First-principles data

GGA-PBEsol gives In2Al3GaAs4P2 (Cm) (under 1 GPa) (remark: without LO-TO splitting) a highest zone-center phonon of 390 cm⁻¹.

GGA-PBEsol gives ordered Si0.5Ge0.125Sn0.375 (R3m) ((0001) biaxial strain, ε = +2%) (remark: without LO-TO splitting) a highest zone-center phonon of 443 cm⁻¹.

MACE-MPA-0 (machine-learned potential) predicts that Ca2PSb2 (Immm) (remark: without LO-TO splitting) has a highest zone-center phonon of 214 cm⁻¹.

PET-OMAD-S+D3(BJ) (machine-learned potential) predicts that tellurium disulfide (R-3m) ((0001) biaxial strain, ε = -1%) (remark: doubtful: it relaxed to a cell whose proportions differ from the given one's by over 8%; without LO-TO splitting) has a highest zone-center phonon of 307 cm⁻¹.

PET-OMat-S (machine-learned potential) gives MoNi6In (P4/mmm) (remark: without LO-TO splitting) a highest zone-center phonon of 266 cm⁻¹.

LDA gives lithium indium ditelluride (P-3m1) (under 2 GPa) (remark: without LO-TO splitting) a highest zone-center phonon of 278 cm⁻¹.

GGA-PBEsol gives CuGa3As2Te2 (P-4m2) (-0.5% biaxial strain in the (110) plane) (remark: without LO-TO splitting) a highest zone-center phonon of 254 cm⁻¹.

r²SCAN predicts that CdO (I4/m) (remark: without LO-TO splitting) has a highest zone-center phonon of 555 cm⁻¹. In experiments on CdO (rocksalt, Fm-3m), the highest zone-centre phonon is 262 cm⁻¹ (infrared measurements).

PET-OMAD-S+D3(BJ) (machine-learned potential) gives TiSe2Cl2 (P-1) (remark: without LO-TO splitting) a highest zone-center phonon of 352 cm⁻¹.

GGA-PBEsol gives cadmium thioindate (I-42m) (fixed CdIn2Se4 cell) (remark: without LO-TO splitting) a highest zone-center phonon of 292 cm⁻¹. As measured, unstrained CdIn2S4 (spinel, Fd-3m) has a highest zone-centre phonon of 366 cm⁻¹ (single crystal, Raman, A1g mode).

AM05 gives rock salt gallium monotelluride (remark: without LO-TO splitting) a highest zone-center phonon of 85 cm⁻¹. Measurements on GaTe (monoclinic, C2/m) find a highest zone-centre phonon of 283.8 cm⁻¹ (angle-resolved polarized Raman).

PET-MAD-S 1.6 (machine-learned potential) gives ordered In0.5Al0.5Ag3 (P4/mmm) (remark: without LO-TO splitting) a highest zone-center phonon of 199 cm⁻¹.